α-PbO2-type SnO2 in Pbcn, -1.5% biaxial strain in the (100) plane
functional: optB88-vdW
remark: doubtful
harmonic mean of the directional hole effective masses: 1.420 m_e

Ca2Al2O5 in Ima2, at 4 GPa
functional: DFT-HSE06
remark: doubtful
harmonic mean of the directional hole effective masses: 1.226 m_e

C$_{5}$H$_{12}$Cl$_{2}$N$_{2}$Pd in P2$_{1}$2$_{1}$2$_{1}$, at 1.5 gigapascals
functional: DFT-r2SCAN
remark: doubtful
harmonic mean of the directional hole effective masses: 4.591 m_e

YAlGeO$_{5}$ in Pbam, +4.5% equibiaxial strain in (010), other strain components zero
functional: DFT-PBEsol
remark: doubtful
harmonic mean of the directional hole effective masses: 1.526 m_e

Cs2AgBiBr6 in Fm-3m
functional: DFT (LDA)
harmonic mean of the directional hole effective masses: 0.308 m_e

C$_{9}$H$_{5}$N in P$\bar{1}$, (001) biaxial strain, ε = -0.75%
functional: rVV10
harmonic mean of the directional hole effective masses: 3.353 m_e
E$_{strain}$: 0.077 meV atom⁻¹
⟨σ$_{∥}$⟩ (tension positive): -0.163 GPa

Li$_{2}$HgSiSe$_{4}$ in Ama2
functional: DFT-r2SCAN
remark: doubtful
harmonic mean of the directional hole effective masses: 0.687 m_e

KGaSnS$_{4}$ in I$\bar{4}$
functional: BEEF-vdW
remark: doubtful
harmonic mean of the directional hole effective masses: 1.416 m_e

tetragonal scheelite BiVO$_{4}$
functional: DFT-PBEsol
harmonic mean of the directional hole effective masses: 1.159 m_e

HfO2 in P42/nmc
functional: DFT-HSE06
remark: doubtful
harmonic mean of the directional hole effective masses: 1.191 m_e

Ar in Fm$\bar{3}$m, at 4 gigapascals
functional: mTASK
remark: doubtful
harmonic mean of the directional hole effective masses: 2.071 m_e

SeOH$_{2}$ in Pca2$_{1}$
functional: DFT (LDA)
remark: doubtful: it relaxed to a cell whose proportions differ from the given one's by over 8%
harmonic mean of the directional hole effective masses: 0.821 m_e

BaYLiSe$_{3}$ in P2$_{1}$/m
functional: DFT-HSE06
remark: doubtful
harmonic mean of the directional hole effective masses: 0.813 m_e

AgC6F5 in Cmcm
functional: GLLB-SC
harmonic mean of the directional hole effective masses: 1.125 m_e

half-Heusler TiPtGe, under uniaxial strain of +1.5% in the [110] direction
functional: TASK
harmonic mean of the directional hole effective masses: 0.565 m_e

Ge$_{4}$RuP$_{4}$ in P1, under uniaxial strain of -0.75% in the [100] direction
functional: DFT-r2SCAN
harmonic mean of the directional hole effective masses: 1.071 m_e
E$_{strain}$: 0.543 meV atom⁻¹
uniaxial stress (tension positive): -1.175 GPa

MnS in P42/mnm, at 2.5 GPa
functional: DFT-PBEsol
harmonic mean of the directional hole effective masses: 2.474 m_e
maximum spin magnetic moment on a single atom: 3.483 Bohr magnetons
lab value: MnS (α, Fm-3m) at ambient pressure: ordered moment = 5 μB (for Mn, 4.2 K)

Ga$_{4}$CO$_{4}$ in Cmc2$_{1}$
functional: TPSS
remark: doubtful
harmonic mean of the directional hole effective masses: 0.927 m_e

InGeS$_{3}$ in C2/m, at 1 gigapascals
functional: mBJ
remark: doubtful
harmonic mean of the directional hole effective masses: 1.087 m_e

SrNiO3 in P63mc
functional: WC
harmonic mean of the directional hole effective masses: 3.791 m_e

SiCl4 in I-43m, at 0.5 GPa
functional: r2SCAN+D4
harmonic mean of the directional hole effective masses: 1.895 m_e

WS$_{2}$ in P$\bar{6}$m2, at 1.5 gigapascals
functional: LDA+SOC
harmonic mean of the directional hole effective masses: 0.859 m_e
lab value: WS2 (single layer, P63/mmc): hole mass = 0.4 m_e (monolayer, film, 110 K, ARPES)

AuBiO2 in P63/mmc
functional: DFT-PBEsol
harmonic mean of the directional hole effective masses: 1.489 m_e
Voigt–Reuss–Hill shear modulus: 13.90 GPa
Hill-averaged Young's modulus: 39.96 GPa
elastic stiffness c11: 129.1 GPa
elastic stiffness c12: 70.72 GPa

GeHfO$_{3}$ in R3m
functional: r2SCAN-L
harmonic mean of the directional hole effective masses: 1.534 m_e

beta-Li$_{3}$N in P6$_{3}$/mmc
functional: DFT (LDA)
harmonic mean of the directional hole effective masses: 1.202 m_e

Na2SrBe2F8 in R-3m, +3.6% shear strain between [11-20] and [1-100]
functional: DFT-PBEsol
remark: doubtful: the cell's symmetry or starting geometry may have kept it from a lower structure
harmonic mean of the directional hole effective masses: 4.241 m_e
E$_{strain}$: 0.636 meV atom⁻¹

Ca2Al2S5 in P-3m1
functional: rSCAN
harmonic mean of the directional hole effective masses: 0.773 m_e

C$_{10}$H$_{7}$N$_{3}$ in P$\bar{1}$
functional: TASK
remark: doubtful
harmonic mean of the directional hole effective masses: 8.857 m_e

C$_{9}$H$_{9}$NO$_{2}$ in P$\bar{1}$, (001) biaxial strain, ε = -2.4%
functional: rVV10
remark: doubtful
harmonic mean of the directional hole effective masses: 6.852 m_e

CaS$_{2}$ in C2/c
functional: TM
remark: doubtful
harmonic mean of the directional hole effective masses: 1.018 m_e

HfTiMo$_{2}$O$_{10}$ in P$\bar{1}$
functional: DFT-r2SCAN
remark: doubtful
harmonic mean of the directional hole effective masses: 0.650 m_e

cubic perovskite CsCdF3 in Pm-3m
functional: DFT-r2SCAN
remark: doubtful
harmonic mean of the directional hole effective masses: 1.084 m_e